Simulation summary

compound & space group & case & theory & remark & theoretical band gap E$_g$ [eV] & experiment \\
\hline
AsGa$_2$N & P3m1, #156 & -0.5% biaxial strain in the (0001) plane & HISS & - & 0.0 & - \\
Ba$_2$BiIn$_6$Sb & Amm2, #38 & - & DFT (PBEsol) & - & 0.0 & - \\
BaCu$_2$SeSiTe$_3$ & Cm, #8 & - & DFT-LDA & - & 0.6 & - \\
Hg$_2$Se$_3$Zn & P3m1, #156 & at 8 GPa & SOGGA & - & 0.0 & - \\
AlIn$_4$Sb$_5$ & I-4, #82 & - & DFT-LDA & - & 0.0 & - \\
MgAg2SnTe4 & I-42m & - & vdW-DF & doubtful: the gap is so narrow that the bands may be crossed or inverted & 0.1 & - \\
tetragonal O$_3$W & P4/ncc, #130 & -3% uniaxial strain along [110] & hybrid DFT (HSE06) & - & 2.5 & unstrained O3W (phase not stated): band gap 2.6 eV (direct) \\
Nb4VC2N3 & P-6m2 & - & HSEsol & - & 0.0 & - \\
Al$_2$AsGa$_2$Sb$_3$ & P3m1, #156 & - & hybrid DFT (HSE06) & - & 0.7 & - \\
Sc2GeTe4 & C2/m & - & hybrid DFT (HSE06) & - & 0.7 & - \\
Cu$_2$Ge$_3$S$_2$Se$_3$ & R3m, #160 & at 0.5 GPa & hybrid DFT (HSE06) & - & 0.0 & - \\
CdHg$_3$Te$_4$ & I-42m, #121 & at 2 GPa & hybrid DFT (HSE06) & - & 0.4 & - \\
LiZnN & R3m & - & hybrid DFT (HSE06) & - & 0.0 & LiZnN (F-43m): band gap 1.91 eV (at an unstated temperature) \\
HfInPd & Cmcm, #63 & - & r2SCAN+D3(BJ)-ATM & - & 0.0 & - \\
tetragonal scheelite BiO$_4$V & I4$_1$/a, #88 & +2% uniaxial strain along [001], other dimensions held & r2SCAN+D3(BJ) & - & 2.5 & - \\
GeSi & P4$_3$22, #95 & +1.2% uniaxial strain along [001] & hybrid DFT (HSE06) & - & 1.0 & Si0.5Ge0.5 (alloy, amorphous): optical gap 1.43 eV (film, hydrogenated a-Si,Ge:H, about 50 at.% Ge, magnetron sputtered, Tauc plot) \\
Hf2TiSe6 & R-3 & +3% biaxial strain in the (0001) plane & optB88-vdW & - & 0.1 & - \\
As$_2$GeZn & R3m, #160 & on the lattice of ZnSnAs2 & hybrid DFT (HSE06) & - & 0.0 & unstrained As2GeZn (chalcopyrite, I-42d): band gap 1.15 eV (300 K) \\
InS$_2$Sc & R-3m, #166 & -1.5% biaxial strain in the (0001) plane, other dimensions held & MS2 & - & 0.4 & - \\
CsTlIn2I4 & P2/m & -1% uniaxial strain along [010] & SCAN0 & - & 3.5 & - \\
Ga3BP4 & P-4m2 & +1.5% biaxial strain in the (001) plane & DSH & - & 1.5 & - \\
Ga$_4$InP$_4$Sb & R3m, #160 & +4.5% shear strain between [11-20] and [1-100] & hybrid DFT (HSE06) & - & 0.4 & - \\
AlCd$_2$NaS$_4$ & I-42m, #121 & - & DFT (r2SCAN) & - & 2.5 & - \\
β-N$_4$Si$_3$ & P6$_3$/m, #176 & - & GFN1-xTB (tight binding) & - & 4.9 & N4Si3 (amorphous): band gap 5.0 eV (stoichiometric) \\
Pt$_2$ScZn$_3$ & P6/mmm, #191 & +0.5% biaxial strain in the (0001) plane & HISS & - & 0.0 & - \\
S$_5$Sr$_6$ & C2/m, #12 & - & DFT (r2SCAN) & - & 0.4 & - \\
zinc-blende CdTe & F-43m, #216 & - & hybrid DFT (HSE06) & - & 1.5 & band gap 1.5 eV (sphalerite, at Γ) \\
Bi$_2$SSe$_2$ & R-3m, #166 & - & rVV10 & doubtful: the gap is so narrow that the bands may be crossed or inverted & 0.1 & - \\
AsCdNU & R-3m, #166 & - & TM & - & 0.0 & - \\
Ba$_2$CaSe$_4$Sr & Cmmm, #65 & - & GW (G0W0 from HSE06) & - & 3.5 & - \\
PdP2 & C2/c & -2.4% uniaxial strain along [001], other dimensions held & GW (G0W0 from r2SCAN) & - & 0.7 & unstrained PdP2 (C2/c): band gap 0.65 eV \\
Y6Ge3Se2S & C2/m & +1.5% biaxial strain in the (001) plane & DFT-LDA & - & 0.0 & - \\